Calculated properties

Crystal	Space group	Case	Theory	Remark	Result	expt.
MoSi₇C₈	R3m, No. 160	under 6 GPa pressure	GFN1-xTB (tight binding)	-	density of states within about 0.4 eV of the Fermi energy 0.192 states/eV per atom	-
RuCr₂Pd	P4/mmm, No. 123	-	PBE	-	density of states within about 0.4 eV of the Fermi energy 1.345 states/eV per atom; maximum local spin moment 2.452 μB	-
HfWTi₂O₈	C222, No. 21	(001) plane strained biaxially by +2%	PBEsol	-	density of states within about 0.4 eV of the Fermi energy 0.493 states/eV per atom; spin polarization P close to the Fermi level 53.11 %; maximum local spin moment 0.546 μB; strain energy E_s 4.584 meV atom⁻¹; mean in-plane stress (negative in compression) 3.082 GPa	-
LuLaRu₆Si₄	P6/mmm, No. 191	-	revTPSS	doubtful	density of states within about 0.4 eV of the Fermi energy 0.808 states/eV per atom	-
CoNi₇Al₈	Pmmm, No. 47	(001) plane strained biaxially by +1%	PBE	-	density of states within about 0.4 eV of the Fermi energy 0.473 states/eV per atom; spin polarization P close to the Fermi level -3.31 %; maximum local spin moment 0.536 μB; strain energy E_s 1.250 meV atom⁻¹; mean in-plane stress (negative in compression) 1.855 GPa	-
ZrNb₆N₇	R3̄m, No. 166	-	r²SCAN	-	density of states within about 0.4 eV of the Fermi energy 0.439 states/eV per atom	-
WTi₃O₈	C2/m, No. 12	-	PBE	-	density of states within about 0.4 eV of the Fermi energy 0.478 states/eV per atom; spin polarization P close to the Fermi level 24.59 %; maximum local spin moment 0.392 μB	-
Ti₃VSi₈	Amm2, No. 38	-	LDA	-	density of states within about 0.4 eV of the Fermi energy 0.367 states/eV per atom	-
InB₂Sb₃	P6̄m2, No. 187	-	LDA	-	density of states within about 0.4 eV of the Fermi energy 0.343 states/eV per atom	-
In4Al2N3Sb3	P3m1	-	LAK	-	density of states within about 0.4 eV of the Fermi energy 0.156 states/eV per atom	-
Y2Bi2AsCl	P3m1	-	optB88-vdW	-	density of states within about 0.4 eV of the Fermi energy 0.695 states/eV per atom	-
HfVO₄	Pc, No. 7	under 4 GPa pressure	PBEsol	-	density of states within about 0.4 eV of the Fermi energy 0.347 states/eV per atom; spin polarization P close to the Fermi level 96.92 %; maximum local spin moment 0.983 μB	-
VCo₂NiSi₂	Pmc2₁, No. 26	(001) plane strained biaxially by +0.8%	PBE	-	density of states within about 0.4 eV of the Fermi energy 0.918 states/eV per atom; spin polarization P close to the Fermi level 15.60 %; maximum local spin moment 0.922 μB; strain energy E_s 1.347 meV atom⁻¹; mean in-plane stress (negative in compression) 2.260 GPa	-
TiTaGeSi₃	C222, No. 21	-4.5% (010) biaxial strain, out-of-plane dimension fixed	LDA+SOC	-	density of states within about 0.4 eV of the Fermi energy 0.278 states/eV per atom	-
Ti₂CrN₃	C2/m, No. 12	strained +1.5% in shear between [010] and [001]	PBEsol	-	density of states within about 0.4 eV of the Fermi energy 0.460 states/eV per atom; spin polarization P close to the Fermi level -7.53 %; maximum local spin moment 1.498 μB; strain energy E_s 1.162 meV atom⁻¹; shear stress τ 2.747 GPa	-
AuInSn	Amm2, No. 38	-1% uniaxial strain parallel to [001]	r²SCAN	-	density of states within about 0.4 eV of the Fermi energy 0.353 states/eV per atom; strain energy E_s 0.539 meV atom⁻¹; uniaxial stress (tension positive) -0.510 GPa	-
L11 CoPt	-	antiferromagnetic order between adjacent (101̄1) planes	PBEsol	-	density of states within about 0.4 eV of the Fermi energy 1.690 states/eV per atom; maximum local spin moment 1.550 μB; relative energy (reference: run with ferromagnetic initial moments) 190.9 meV per Co atom	CoPt (P4/mmm): ordered moment 1.7 μB (powder, for Co, neutron diffraction)
WCoSi	Amm2, No. 38	+1.6% [010] uniaxial strain, lateral dimensions fixed	rSCAN	-	density of states within about 0.4 eV of the Fermi energy 0.566 states/eV per atom	-
Sn₅Ge₁₁	Pmm2, No. 25	(010) plane strained biaxially by +0.75%	PBEsol	-	density of states within about 0.4 eV of the Fermi energy 0.078 states/eV per atom; strain energy E_s 1.103 meV atom⁻¹; mean in-plane stress (negative in compression) 0.864 GPa	-
HfTaMoC3	P-3m1	at 20 GPa	SCAN	-	density of states within about 0.4 eV of the Fermi energy 0.314 states/eV per atom	-
Co3Te4	Fd-3m	+1% biaxial strain in the (001) plane	r²SCAN	-	density of states within about 0.4 eV of the Fermi energy 0.602 states/eV per atom; spin polarization P close to the Fermi level -33.83 %; maximum local spin moment 1.448 μB	-
W₂Mo₂GeSi₇	P4mm, No. 99	+2.4% (001) biaxial strain, out-of-plane dimension fixed	WC	-	density of states within about 0.4 eV of the Fermi energy 0.135 states/eV per atom	-
Mg₁₄AgSb	P6̄m2, No. 187	-2% uniaxial strain parallel to [0001]	PBEsol	-	density of states within about 0.4 eV of the Fermi energy 0.397 states/eV per atom; uniaxial stress (tension positive) -1.610 GPa	-
LaNi₂Zn	P6₃/mmc, No. 194	(101̄0) plane strained biaxially by -1.5%	PBEsol	-	density of states within about 0.4 eV of the Fermi energy 0.644 states/eV per atom	-
Ti5NbN6	C2/m	-	PBE	-	density of states within about 0.4 eV of the Fermi energy 0.415 states/eV per atom	-
PdCo	R3̄m, No. 166	-	optB86b-vdW	not the ground state	density of states within about 0.4 eV of the Fermi energy 1.642 states/eV per atom; maximum local spin moment 1.869 μB	PdCo (phase not stated): ordered moment 2 μB (for Co, neutron diffraction)
Ta₂Mo₄CN₅	P3m1, No. 156	-	r2SCAN+rVV10	-	density of states within about 0.4 eV of the Fermi energy 0.372 states/eV per atom	-
W₃VS₈	Pmm2, No. 25	strained +3.6% in shear between [001] and [100]	PBE+D3(BJ)	-	density of states within about 0.4 eV of the Fermi energy 0.237 states/eV per atom; strain energy E_s 6.395 meV atom⁻¹; shear stress τ 3.333 GPa	-
Na₉Sn₄	Cmcm, No. 63	+3% (001) biaxial strain, out-of-plane dimension fixed	PBEsol	-	density of states within about 0.4 eV of the Fermi energy 0.297 states/eV per atom; strain energy E_s 8.114 meV atom⁻¹; mean in-plane stress (negative in compression) 1.453 GPa	-
VCo₄Ni₃Si₄	Pm, No. 6	-	PBE	-	density of states within about 0.4 eV of the Fermi energy 0.854 states/eV per atom	-
Ni₄GeSi₃	Pmc2₁, No. 26	-	rSCAN	-	density of states within about 0.4 eV of the Fermi energy 0.259 states/eV per atom	-
Hf₂CrN₃	P3̄m1, No. 164	-	PBE	-	density of states within about 0.4 eV of the Fermi energy 0.351 states/eV per atom; spin polarization P close to the Fermi level 6.86 %; maximum local spin moment 2.434 μB	-